First-principles data

ordered Hf0.5Zr0.5O2 (space group P-4m2), -1.2% biaxial strain in the (001) plane; GW (G0W0@PBE); calculated smallest direct gap 6.016 eV
AsGaInP (space group P-4m2); PBEsol; calculated smallest direct gap 0.145 eV
CuLa4LiO8 (space group Cmmm); r²SCAN0; calculated smallest direct gap 3.786 eV
rhombohedral KNbO3 (space group R3m), +1% uniaxial strain along [11-20]; HSE06@PBE; calculated smallest direct gap 5.036 eV
HfWO5 (space group Pmc21), on the lattice of TiWO5; r2SCAN; calculated smallest direct gap 1.250 eV
I6TiZn (space group R-3); LDA; calculated smallest direct gap 0.456 eV
SSe2Zn3 (space group I-4m2), -2% uniaxial strain along [001]; PBE0@PBE; calculated smallest direct gap 3.326 eV
C8Si7Zr (space group P3m1); HSE06@PBE; calculated smallest direct gap 1.423 eV
thortveitite-type In2O7Si2, -2% biaxial strain in the (001) plane; HSE06@PBE; calculated smallest direct gap 4.839 eV
ordered Cd0.5Zn0.5O (space group R3m), +2% biaxial strain in the (0001) plane, other dimensions held; PBEsol0; calculated smallest direct gap 1.915 eV
HfO4Si (space group C2), at 3 GPa; LDA; calculated smallest direct gap 5.108 eV
GaN (space group P6_3/mmc); PBE; calculated smallest direct gap 1.810 eV; vs measured: GaN (wurtzite, P63mc): band gap = 3.39 eV (298 K)
C6Si5Ti (space group P3m1); HSE06; calculated smallest direct gap 2.244 eV
cubic BaO3Ti (space group Pm-3m), at 2 GPa; LDA; calculated smallest direct gap 1.873 eV; vs measured: BaO3Ti (Pm-3m) at ambient pressure: band gap = 3.41 eV (thermal gap from high-temperature equilibrium conductivity (above 600 C), conductivity minimum vs PO2)
AsB (space group P-6m2); GLLB-SC; calculated smallest direct gap 1.173 eV; vs measured: AsB (F-43m): smallest direct gap = 4.12 eV (298 K, ellipsometry)
MgS (space group P63mc); r2SCAN; calculated smallest direct gap 4.177 eV
GeMgO4Sn2 (space group Cm); LDA; calculated smallest direct gap 1.897 eV
ordered In0.5Ga0.5P (space group P3m1), +1.6% biaxial strain in the (0001) plane, other dimensions held; GW (G0W0@PBE); calculated smallest direct gap 1.063 eV; vs measured: unstrained In0.5Ga0.5P (alloy, F-43m): band gap = 1.9 eV (295 K)
wurtzite CSi, -1.5% uniaxial strain along [11-20], other dimensions held; GW (G0W0@PBE); calculated smallest direct gap 5.054 eV; vs measured: unstrained CSi (cubic, F-43m): smallest direct gap = 6.0 eV (300 K)
ilmenite-type LiNbO3; PBEsol; calculated smallest direct gap 3.931 eV; vs measured: LiNbO3 (R3c): smallest direct gap = 4.3 eV (single crystal, 298 K, direct transition)
B2Br8Mg (space group P-3m1), at 4 GPa; HSE06@PBE; calculated smallest direct gap 2.797 eV
GaAlN2 (space group Pmn21); PBE; calculated smallest direct gap 2.748 eV
corundum-type In2O3 (space group R-3c); PBE0@PBE; calculated smallest direct gap 3.410 eV; vs measured: In2O3 (Ia-3): band gap = 2.7 eV
I2Se (space group P4_2/mnm); PBE0; calculated smallest direct gap 2.409 eV